DFT results

Sr₄LaTe₅ (#139); r2SCAN+rVV10; abs. cross section per particle volume (small sphere in water, 400–700 nm): 1.8 μm²/μm³; abs. cross section per particle volume (small sphere in water, 700–1350 nm): 5.9 μm²/μm³
Tl₅GaCl₈ (#216); r2SCAN+rVV10; number of 3p electrons per chlorine atom in filled states: 5.4; normalized first moment of the occupied Cl 3p projected density of states about the VBM: -2.12 eV
WSF₄ (#29); r2SCAN+U+rVV10; mean atomic volume: 17 Å3/atom; vs measured: volume 18.40 Å³/atom (diffraction)
Be₂CoCl₆ (#15); r2SCAN+U; Vzz(Be): 0.072 ×10²¹ V/m²; Be quadrupolar asymmetry parameter ηQ: 0.83; absolute value of eQV_zz/h at the beryllium nucleus: 0.092 MHz; highest Be NQR frequency: 0.051 MHz; Vzz(Co): 1.01 ×10²¹ V/m²; Co quadrupolar asymmetry parameter ηQ: 0.52
Sc5Bi3 (P63/mcm); r²SCAN; ρλ along the worst axis: 40.7 ×10⁻¹⁶ Ω m²; spin polarization of the current: 35 %
Zr2GaAl3 (R-3m); r²SCAN; ωp: 1.83 eV; root-mean-square Fermi velocity: 3.50 ×10⁵ m/s; figure of merit ρ0λ: 56.7 ×10⁻¹⁶ Ω m²
Nb₁₂VSn₃ (#47); r²SCAN; number of 4d electrons per niobium atom in filled states: 4.3; centre of gravity of the occupied Nb 4d states with respect to the Fermi energy: -1.82 eV; number of 3d electrons per vanadium atom in filled states: 3.7; centre of gravity of the occupied V 3d states with respect to the Fermi energy: -1.29 eV; number of 5s electrons per tin atom in filled states: 1.2; centre of gravity of the occupied Sn 5s states with respect to the Fermi energy: -8.40 eV
La₂Pt₃Al₄Si (#115); r²SCAN; calculated bandgap energy: 0.0 eV
MnFeSe₄ (#12); r2SCAN+rVV10; net magnetization: 0.5 μB per atom
ZrNi₅P (#123); r²SCAN; Zr 4d PDOS at EF (states/eV/Zr atom): 0.32; Ni 3d PDOS at EF (states/eV/Ni atom): 0.44; P 3p PDOS at EF (states/eV/P atom): 0.38
FeGa₂SnO₆ (#1); r2SCAN+U; Vzz(Fe): 18.1 ×10²¹ V/m²; Fe quadrupolar asymmetry parameter ηQ: 0.06; Vzz(Sn): 4.31 ×10²¹ V/m²; Sn quadrupolar asymmetry parameter ηQ: 0.22
K₃Nb₂AsSe₁₁ (#9); r2SCAN+rVV10; number of 3p electrons per potassium atom in filled states: 6.0; normalized first moment of the occupied K 3p projected density of states about the VBM: -13.44 eV; number of 4d electrons per niobium atom in filled states: 4.0; number of 4s electrons per arsenic atom in filled states: 1.8; normalized first moment of the occupied As 4s projected density of states about the VBM: -10.51 eV; number of 4p electrons per arsenic atom in filled states: 3.0